DFT results

Compound	Space group	System	observed	Method	Result
Co3RuGeSi3	R3	iron substituting for ruthenium, 1 out of 4	-	PBE	lattice constant a 6.402 Å; lattice constant c 7.973 Å; mean distance from the doped site to its 13 nearest neighbours 2.580 Å; change in volume per atom -1.231 %
Zr3HfN4	Pm-3m	titanium substituting for hafnium, 1 out of 4	-	r2SCAN	lattice constant a 4.558 Å; mean distance from the doped site to its 6 nearest neighbours 2.290 Å; change in volume per atom -0.718 %
MgLi11	P-6m2	zinc substituting for lithium (site 4 of 6), 1 out of 44	-	PBEsol	lattice constant a 3.068 Å; lattice constant c 29.68 Å; mean distance from the doped site to its 12 nearest neighbours 2.980 Å; change in volume per atom -1.986 %
BiSbS3	C2	-	-	PBEsol	lattice constant a 9.876 Å; lattice constant b 7.457 Å; lattice constant c 6.900 Å
Ta2VSi6	C222	-	-	PBEsol	lattice constant a 4.671 Å; lattice constant b 8.184 Å; lattice constant c 6.482 Å; density 7.791 g/cm³; mean distance to the nearest neighbour 2.516 Å; shortest distance between two atoms 2.495 Å
Sb2SSeI2	Pmn2_1	-	-	PBE+D3(BJ)	lattice constant a 4.081 Å; lattice constant b 8.548 Å; lattice constant c 10.25 Å
Al2Fe3Si3	P-1	-	a = 4.651, b = 6.326, c = 7.499 Å (X-ray diffraction, on the paper's own axes)	PBEsol	lattice constant a 4.560 Å; lattice constant b 6.268 Å; lattice constant c 7.389 Å; density 5.314 g/cm³; mean distance to the nearest neighbour 2.286 Å; shortest distance between two atoms 2.198 Å
NbTi3CN3	R3m	-	-	PBE	lattice constant a 3.048 Å; lattice constant c 29.97 Å
half-Heusler FeTaSb	-	-	a = 5.938 Å (cubic half-Heusler, ceramic, powder XRD)	r2SCAN	lattice constant a 5.916 Å; density 11.50 g/cm³; mean distance to the nearest neighbour 2.562 Å; shortest distance between two atoms 2.562 Å
NbTa4C5	R-3m	boron substituting for carbon (site 2 of 3), doped with 6.67% boron	-	r2SCAN	lattice constant a 3.164 Å; lattice constant c 38.85 Å; change in volume per atom 0.541 %
BiSn5Cu3Au3	P3m1	silver substituting for gold (site 2 of 3), doped with 11.1% silver	-	r2SCAN	lattice constant a 4.297 Å; lattice constant c 15.97 Å; mean distance from the doped site to its 8 nearest neighbours 2.868 Å; change in volume per atom 0.033 %
Cr2MnS4	I4_1/amd	gold substituting for manganese, 1 out of 4	-	PBEsol	lattice constant a 6.973 Å; lattice constant c 9.892 Å; mean distance from the doped site to its 4 nearest neighbours 2.388 Å; change in volume per atom 0.427 %
Mo2Nb	P-3m1	tantalum substituting for niobium, doped with 11.1% tantalum	-	r2SCAN	lattice constant a 4.508 Å; lattice constant c 2.789 Å; mean distance from the doped site to its 8 nearest neighbours 2.777 Å; change in volume per atom 0.180 %
Al3Ga2InTe6	-	zinc substituting for gallium in a sheet, 1 out of 6	-	PBE	lattice constant a 7.248 Å; height between the outermost atoms 5.161 Å; mean distance from the doped site to its 4 nearest neighbours 2.621 Å; change in area per atom 0.852 %
Ba2N	R-3m	-	a = 4.029, c = 22.425 Å (293 K)	PBEsol	lattice constant a 3.920 Å; lattice constant c 22.45 Å
wurtzite GaSb	P6_3mc	-	GaSb (F-43m): density 5.6137 g/cm³ (single crystal, 298 K)	PBEsol	lattice constant a 4.308 Å; lattice constant c 7.095 Å; density 5.577 g/cm³; mean distance to the nearest neighbour 2.643 Å; shortest distance between two atoms 2.643 Å
Al2NiCo	P2/m	palladium substituting for nickel, 1 out of 8	-	PBEsol	lattice constant a 4.174 Å; lattice constant b 2.701 Å; lattice constant c 4.684 Å; mean distance from the doped site to its 12 nearest neighbours 2.640 Å; change in volume per atom 1.300 %
Nb4Ag2O11	R3c	-	c = 37.045 Å	r2SCAN	lattice constant a 6.208 Å; lattice constant c 37.24 Å
Zr2As3Se	P4mm	-	-	r2SCAN	lattice constant a 3.810 Å; lattice constant c 8.078 Å
zinc-blende GaAs	F-43m	Sb substituting for As, 1 in 16	-	PBE	lattice constant a 5.795 Å; mean distance from the doped site to its 4 nearest neighbours 2.631 Å; change in volume per atom 1.445 %
alpha-quartz SiO2	P3_221	boron substituting for silicon, doped with 11.1% boron	-	PBEsol	lattice constant a 4.918 Å; lattice constant c 5.369 Å; mean distance from the doped site to its 4 nearest neighbours 1.465 Å; change in volume per atom -3.743 %
In3GaP4	Amm2	-	-	PBEsol	lattice constant a 4.078 Å; lattice constant b 8.162 Å; lattice constant c 11.55 Å
NbZr3Hf2N6	P2/m	carbon substituting for nitrogen (next to 1 Hf, 1 Nb and 4 Zr), 1 out of 12	-	PBEsol	lattice constant a 5.539 Å; lattice constant b 3.197 Å; lattice constant c 7.797 Å; mean distance from the doped site to its 6 nearest neighbours 2.239 Å; change in volume per atom 0.640 %
PtVSi	F-43m	-	-	PBEsol	lattice constant a 5.759 Å; density 9.532 g/cm³; mean distance to the nearest neighbour 2.494 Å; shortest distance between two atoms 2.494 Å